First-principles data

Q: What does MS1 give for the (110) surface of chalcopyrite ZnSiSb2 (6.4-Å-thick slab) (remark: doubtful: it includes the strain energy of another functional's geometry)?
A: The surface energy σ is 0.6 J m-2.

Task: estimate the r2SCAN meta-GGA result for the (001) surface of SrPdSi in P213 (13.0 Å film).
Answer: ⟨dNN⟩ 2.591 Å, height difference between the highest and lowest nuclei in the film 11.63 Å and minimum atomic pair distance r_min 2.289 Å

Q: What does vdW-DF2 give for a Fe substitutional on Pd (Fe_Pd) in atokite (Pd3Sn) (on 1 of 24 sublattice sites) (remark: doubtful: the moment doesn't fit the electron count, so bands are partly filled on this k-mesh)?
A: The net spin magnetisation per cell is 2.666 μB and the highest spin moment of any atom is 2.839 μB.

Q: What does PET-OMat-S (machine-learned potential) give for a Si substitutional on Ga (Si_Ga) in monoclinic Ca2IrGaO6 in C2/m, no. 12 (on 1 of 4 sublattice sites)?
A: The ΔE_sub is -2.3 eV.

Task: estimate the r²SCANh result for a N substitutional on P (N_P) (site 3 of 4) in rhombohedral AlB3P4 in R3m, no. 160 (on 1 of 16 sublattice sites).
Answer: calculated largest gap near EF 1.072 eV and calculated occupied-unoccupied gap 1.072 eV

Q: What does PET-OMat-S (machine-learned potential) give for a neutral missing B atom (v_B) in tetragonal Ti3Co5B2 in P4/mbm, no. 127 (40-atom supercell, elemental reference states)?
A: The defect formation enthalpy ΔHf is 1.6 eV.

Q: What does MS1 give for the (001) surface of cubic RhBiSe in P213, no. 198 (9.4-Å-thick slab)?
A: The ionization energy is 4.6 eV.

Q: What does r2SCAN meta-GGA give for the (110) surface of tetragonal Hf5Fe4Zn in P4/mmm, no. 123 (8.8-Å-thick slab)?
A: The near-Fermi-level density of states (DOS, window half-width ≈ 0.2 eV) is 0.807 states/eV per atom.

Q: What does HSE06 hybrid DFT give for the (010) surface of LaNiGe2 in Pnma (10.5 Å film)?
A: The near-Fermi-level density of states (DOS, window half-width ≈ 0.2 eV) is 0.392 states/eV per atom.

Q: What does r²SCAN+SOC give for the (001) surface of Ir2RhAl8 in Immm (17.1 Å film)?
A: The electron work function is 4.7 eV.

Q: What does MS-B86bl give for hexagonal SrRh6SbAs3 in P-6m2, no. 187?
A: The near-Fermi-level density of states (DOS, window half-width ≈ 0.4 eV) is 0.490 states/eV per atom.

Q: What does GGA-PBEsol give for a neutral Te vacancy (site 4 of 4) in ZnIn5Te8 in C2 (28-atom cell, from the pure elements)?
A: The defect formation enthalpy ΔHf is 0.4 eV.

Q: What does r2SCAN meta-GGA give for a film, in (110) orientation, of TiPd2Sn (approximately 9 Å thick, with Fe on the outermost Pd sites) (remark: doubtful)?
A: The near-Fermi-level density of states (DOS, window half-width ≈ 0.2 eV) is 0.615 states/eV per atom, the spin polarisation in the vicinity of the Fermi level is -13.32 % and the highest spin moment of any atom is 2.894 μB.

Q: What does HSE06 hybrid DFT give for the (10-10) surface of hexagonal IrAl2 in P-62m, no. 189 (18.4-Å-thick slab)?
A: The calculated band-gap energy is 0.0 eV.

Q: What does HSE06 hybrid DFT give for Ca2MnSnSe4 in P2/m?
A: The a-axis lattice constant is 7.176 Å, the cell length b is 4.145 Å and the c-axis length is 7.215 Å.

Task: estimate the r²SCAN+D3(BJ) result for an ultrathin sheet of orthorhombic SiS in Cmc21, no. 36 (1-layer slab).
Answer: ⟨dNN⟩ 2.150 Å, thickness between the outermost atoms 4.066 Å, a-axis lattice constant 3.306 Å and cell length b 3.934 Å

Q: What does r2SCAN meta-GGA give for a neutral Sc vacancy in ScHfPt6 in P4/mmm (32-atom cell, from the pure elements) (remark: doubtful: it includes the strain energy of another functional's geometry)?
A: The defect formation enthalpy ΔHf is 5.1 eV.

Q: What does r2SCAN meta-GGA give for the (100) surface of orthorhombic KPdH in Cmcm, no. 63 (10.9-Å-thick slab)?
A: The ionization energy is 3.0 eV.

Task: estimate the r2SCAN meta-GGA result for the (110) surface of tetragonal Mn5Fe2Ni3 in P4/mmm, no. 123 (8.1-Å-thick slab).
Answer: electron work function 4.4 eV

Task: estimate the OFR2 result for CoCuAgAl2 in Cmcm (remark: doubtful: it includes the strain energy of another functional's geometry).
Answer: ΔEf 0.2 eV atom⁻¹

Q: What does optB88-vdW give for a film, in (110) orientation, of ZrTiCoPd (ca. 8 Å thick, in the ordered crystal's own setting, outermost Co sites occupied by Fe)?
A: The electron work function is 3.7 eV.

Q: What does r²SCAN+SOC give for the (110) surface of cubic YScPt2 in Fm-3m, no. 225 (7.1-Å-thick slab)?
A: The near-Fermi-level density of states (DOS, window half-width ≈ 0.2 eV) is 0.670 states/eV per atom.

Q: What does MS-B86bl give for hexagonal MnPtGe in P-6m2, no. 187?
A: The magnetization M is 1.3 μB/atom.
Measurements on MnPtGe (P-62c) find a saturation moment per atom of 1.1 μB (powder, 1.8 K, SQUID magnetometry).

Task: estimate the LAK result for a neutral Te antisite on the Hg site (Te_Hg) (site 2 of 4) in monoclinic Hg6SeTe5 in P2, no. 3 (24-atom supercell, elemental reference states) (remark: doubtful: it includes the strain energy of another functional's geometry).
Answer: defect formation enthalpy ΔHf 1.5 eV

Task: estimate the GGA-PBEsol result for tetragonal BaMoFeP2 in I-4m2, no. 119.
Answer: near-Fermi-level density of states (DOS, window half-width ≈ 0.2 eV) 0.641 states/eV per atom, spin polarisation in the vicinity of the Fermi level -34.51 %, Voigt–Reuss–Hill shear modulus 39.63 GPa, Hill Young's modulus EH 103.5 GPa, C11 134.5 GPa and C12 82.59 GPa

Task: estimate the r2SCAN meta-GGA result for trigonal Rh2NiIn3 in P-3m1, no. 164.
Answer: V/N 16 Å^3/atom

Q: What does PET-MAD-S 1.6 (machine-learned potential) give for hexagonal Hf2W10Mo9C21 in P-62m, no. 189 (far configuration)?
A: The pair binding energy (negative = bound) is 0.061 eV.

Task: estimate the GGA-PBEsol result for Ni8ZnHg5Ge2 in Amm2.
Answer: reflectance at 589 nm 47.62 %, index of refraction at 589 nm 2.492, Im(ñ) at 589 nm 2.614, index of refraction at 193 nm 1.194 and Im(ñ) at 193 nm 2.259

Task: estimate the PET-OMAD-S (machine-learned potential) result for V3MoRu12 in Imm2.
Answer: V/N 13 Å^3/atom

Task: estimate the r2SCAN meta-GGA result for a neutral Au antisite on the Nb site (Au_Nb) in tetragonal Zr2NbAu in P4/mmm, no. 123 (32-atom supercell).
Answer: avg. 1NN radial relaxation around the defect (+ outward, − inward) 0.011 Å and maximum displacement of a host atom from its unrelaxed position 0.060 Å

Q: What does r2SCAN meta-GGA give for monoclinic IrSi in P21/c, no. 14?
A: The V/N is 14 Å^3/atom.
When IrSi (Pnma) is measured, the volume is 13.99 Å³/atom (diffraction).

Task: estimate the r²SCAN0 result for a Co substitutional on Zr (Co_Zr) in cubic BaZrO3 in Pm-3m, no. 221 (on 1 of 8 sublattice sites) (remark: doubtful).
Answer: calculated largest gap near EF 2.796 eV, calculated occupied-unoccupied gap 2.796 eV, net spin magnetisation per cell 5 μB and highest spin moment of any atom 3.523 μB
Experiment gives undoped BaZrO3 (cubic perovskite, Pm-3m) a band gap of 4.74 eV (UV-visible transmittance).